Ti2N in P-3m1 | r2SCAN (remark: the magnetic order is undecided) | largest atomic moment: 0.11 μB | magnetisation: 0.14 T | size of the spin polarisation at Fermi level: 31 % | lead of parallel spins over the best other order: 3.2 meV per magnetic atom
Pb2CoTaO6 in C2/m | r2SCAN+U | largest atomic moment: 3.00 μB | magnetisation: 0.00 T | lead of parallel spins over the best other order: -28 meV per magnetic atom
tantalum manganese osmium carbide (Ta2Mn3OsC) in P4/mmm, no. 123 | r2SCAN | largest atomic moment: 2.54 μB | magnetisation: 0.63 T | size of the spin polarisation at Fermi level: 15 % | lead of parallel spins over the best other order: 161 meV per magnetic atom
Sr10As9 in R-3m | r2SCAN+rVV10 (remark: the magnetic order is undecided) | largest atomic moment: 0.21 μB | magnetisation: 0.02 T | size of the spin polarisation at Fermi level: 56 % | lead of parallel spins over the best other order: 0.1 meV per magnetic atom
Zr5AlC3H in P3m1, no. 156 | r2SCAN | largest atomic moment: 0.09 μB | magnetisation: 0.05 T | size of the spin polarisation at Fermi level: 48 %
half-Heusler MnNiSb in F-43m | r2SCAN | largest atomic moment: 3.88 μB | magnetisation: 0.93 T | size of the spin polarisation at Fermi level: 56 % | lead of parallel spins over the best other order: 162 meV per magnetic atom; vs experiment: ordered moment 3.85 μB (for Mn, XMCD sum rules), saturation magnetisation 0.84 T (cubic, 298 K)
cobalt nickel beryllium silicide (CoNiBeSi) in R-3m, no. 166 | r2SCAN | largest atomic moment: 0.85 μB | magnetisation: 0.32 T | size of the spin polarisation at Fermi level: 8 % | lead of parallel spins over the best other order: 20 meV per magnetic atom
strontium nickel nitride (Sr2NiN2) in I4/mmm, no. 139 | r2SCAN (remark: the magnetic order is undecided) | largest atomic moment: 1.06 μB | magnetisation: 0.00 T
scandium iron germanide (Sc4Fe7Ge6) in Im-3m, no. 229 | r2SCAN | largest atomic moment: 2.53 μB | magnetisation: 0.39 T | size of the spin polarisation at Fermi level: 2 % | lead of parallel spins over the best other order: -67 meV per magnetic atom
iridium osmium oxide (IrOsO4) in Cmmm, no. 65 | r2SCAN | largest atomic moment: 0.25 μB | magnetisation: 0.00 T | size of the spin polarisation at Fermi level: 0.0 % | lead of parallel spins over the best other order: -9.7 meV per magnetic atom
ScMnB2 in Pnma | r2SCAN | largest atomic moment: 2.24 μB | magnetisation: 0.00 T | size of the spin polarisation at Fermi level: 0.0 % | lead of parallel spins over the best other order: -31.7 meV per magnetic atom
LiNbO3-type FeGaO3 in R3c | r2SCAN | largest atomic moment: 3.79 μB | magnetisation: 0.00 T | lead of parallel spins over the best other order: -222 meV per magnetic atom; vs experiment: FeGaO3 (Pna21): ordered moment 3.9 μB (for Fe, Fe1 site); FeGaO3 (orthorhombic Pc2_1n, Pna21): saturation moment per atom 0.09 μB (ceramic, 5 K, vibrating sample magnetometry)
Rb3Ba4O in P4/mmm | r2SCAN+rVV10 | largest atomic moment: 0.07 μB | magnetisation: 0.03 T | size of the spin polarisation at Fermi level: 25 %
Nb-Mn-Co compound NbMnCo2 in Fm-3m, no. 225 | r2SCAN | largest atomic moment: 3.57 μB | magnetisation: 1.33 T | size of the spin polarisation at Fermi level: 87 % | lead of parallel spins over the best other order: 100 meV per magnetic atom
cadmium nickel oxide (CdNiO2) in R-3m, no. 166 | r2SCAN+U | largest atomic moment: 1.70 μB | magnetisation: 0.00 T | lead of parallel spins over the best other order: -5 meV per magnetic atom
Zr6MnTe2 in P-62m | r2SCAN+rVV10 | largest atomic moment: 2.71 μB | magnetisation: 0.14 T | size of the spin polarisation at Fermi level: 10 % | lead of parallel spins over the best other order: 30 meV per magnetic atom